Task: estimate the HSE06@PBE result for ordered Ga₀.₈₇₅Al₀.₁₂₅N [Cm].
Answer: theoretical band gap 3.22 eV

Task: estimate the LDA result for ordered PbZr₀.₅Ti₀.₅O₃ [P4/mmm].
Answer: theoretical band gap 1.63 eV

Q: What does PBEsol give for Fe2SeTe [Pmmn] (-2.4% uniaxial strain along [001])?
A: The theoretical band gap is 0.00 eV.

Task: estimate the LDA result for LaCuTi₂O₆ [P4/mmm].
Answer: theoretical band gap 0.96 eV

Q: What does LDA (VWN) give for ZrNbSi₂ [Pmmm]?
A: The theoretical band gap is 0.00 eV.

Task: estimate the HSEsol result for a 2D sheet of ordered W₀.₅Mo₀.₅Se₂.
Answer: theoretical band gap 2.13 eV

Q: What does PBEsol give for Ba₂Sn₃ [Immm] (+1.6% biaxial strain in the (010) plane, other dimensions held)?
A: The theoretical band gap is 0.00 eV.

Task: estimate the rSCAN result for Mo₂AlN₃ [P3̄m1] (at 1.5 GPa).
Answer: theoretical band gap 0.00 eV

In experiments on PtS (P42/mmc), the band gap is 1.4 eV (powder, diffuse reflectance).
Q: What does HSE06 give for tetragonal platinum monosulfide?
A: The theoretical band gap is 1.73 eV.

Q: What does PBE give for Li₅PO [F4̄3m]?
A: The theoretical band gap is 0.62 eV.

Task: estimate the r2SCAN result for ordered K₀.₅Na₀.₅Co₂Se₂ [C2/m] (+1.5% biaxial strain in the (001) plane).
Answer: theoretical band gap 0.00 eV

Q: What does LDA give for CdSn₃O₄ [P4mm] (on the lattice of MgSn3O4)?
A: The theoretical band gap is 0.26 eV.